{"formula": "CePtGa2", "sg": "Cmcm, orthorhombic", "xc": "PBEsol", "volume [Å³/atom]": 18.4}
{"formula": "WIrNi2Ge2", "sg": "P4mm", "xc": "r2SCAN", "volume [Å³/atom]": 13.4}
{"formula": "15R-SiC", "xc": "PET-OMAD-S (machine-learned potential)", "volume [Å³/atom]": 10.4, "expt.": "SiC (P3m1): volume 10.33 Å³/atom (diffraction)"}
{"formula": "Pb2ZrO2Se2", "sg": "I4/mmm, tetragonal", "case": "+3% [110] uniaxial strain", "xc": "r2SCAN", "volume [Å³/atom]": 20.8}
{"formula": "HfTaF6", "sg": "Fm-3m, cubic", "xc": "WC", "remark": "doubtful: a missing or small moment may come from starting with too little spin, or none", "volume [Å³/atom]": 17.3}
{"formula": "IrAgCu2Al4", "sg": "P3m1, trigonal", "case": "+1.6% [0001] uniaxial strain", "xc": "r2SCAN", "volume [Å³/atom]": 15.1}
{"formula": "In2Al5P3As4", "sg": "R3m, rhombohedral", "case": "P = 1 GPa", "xc": "MACE-MPA-0+D3(BJ) (machine-learned potential)", "volume [Å³/atom]": 22.9}
{"formula": "AuGeSb", "sg": "F-43m, cubic", "xc": "rev-vdW-DF2", "volume [Å³/atom]": 23.7}
{"formula": "Co2Al3", "sg": "P-3m1, trigonal", "xc": "OFR2", "volume [Å³/atom]": 13.2}
{"formula": "Cu3AsS4", "sg": "P-43m", "xc": "PBEsol", "volume [Å³/atom]": 17.1, "expt.": "Cu3AsS4 (Pmn21): volume 18.37 Å³/atom (diffraction)"}
{"formula": "Na2O", "sg": "P4_2/mnm, tetragonal", "xc": "MACE-MPA-0 (machine-learned potential)", "volume [Å³/atom]": 17.1, "expt.": "Na2O (Fm-3m): volume 14.25 Å³/atom (diffraction)"}
{"formula": "MgIn3", "sg": "Pm-3m", "xc": "PET-OMat-S (machine-learned potential)", "volume [Å³/atom]": 25.3}
{"formula": "CaLaAg2Pb2", "sg": "P-3m1, trigonal", "xc": "MACE-MPA-0 (machine-learned potential)", "volume [Å³/atom]": 27.1}
{"formula": "MnFe3B4", "sg": "Pmm2, orthorhombic", "xc": "LDA", "volume [Å³/atom]": 7.6}
{"formula": "RbK5P2", "sg": "P3m1, trigonal", "xc": "r²SCAN-L", "volume [Å³/atom]": 35.4}
{"formula": "kesterite-type Cu2ZnSnS4", "case": "-2.4% [110] uniaxial strain", "xc": "r2SCAN", "volume [Å³/atom]": 19.6, "expt.": "unstrained Cu2ZnSnS4 (I-4): volume 20.02 Å³/atom (293 K, diffraction)"}
{"formula": "La2O3", "sg": "Pnma", "case": "+1% biaxial strain in the (100) plane", "xc": "PBEsol", "volume [Å³/atom]": 15.6, "expt.": "unstrained La2O3 (Ia-3): volume 18.62 Å³/atom (diffraction)"}
{"formula": "UPt2Sn", "sg": "P6_3/mmc, hexagonal", "case": "+2.4% isotropic strain within the (0001) plane", "xc": "HSE06", "remark": "doubtful", "volume [Å³/atom]": 22.4}
{"formula": "HfSiO4", "sg": "Cmmm, orthorhombic", "xc": "vdW-DF3-opt1", "volume [Å³/atom]": 10.2, "expt.": "HfSiO4 (I41/amd): volume 10.73 Å³/atom (diffraction)"}
{"formula": "orthorhombic BaSi2", "case": "P = 8 GPa", "xc": "PBEsol", "volume [Å³/atom]": 23.6, "expt.": "BaSi2 (Pnma) at ambient pressure: volume 29.03 Å³/atom (diffraction)"}
{"formula": "Sr2CuN2O8", "sg": "C2/m", "xc": "MACE-MPA-0 (machine-learned potential)", "volume [Å³/atom]": 13.8}
{"formula": "ZrRuSi", "sg": "P4/nmm, tetragonal", "xc": "PBEsol", "volume [Å³/atom]": 16.5, "expt.": "ZrRuSi (P-62m): volume 15.78 Å³/atom (diffraction)"}
{"formula": "YAg", "sg": "Cmcm, orthorhombic", "xc": "r2SCAN", "volume [Å³/atom]": 24.6, "expt.": "YAg (Pm-3m): volume 23.52 Å³/atom (diffraction)"}
{"formula": "B2 CaCd", "sg": "Pm-3m", "xc": "LDA", "volume [Å³/atom]": 24.9}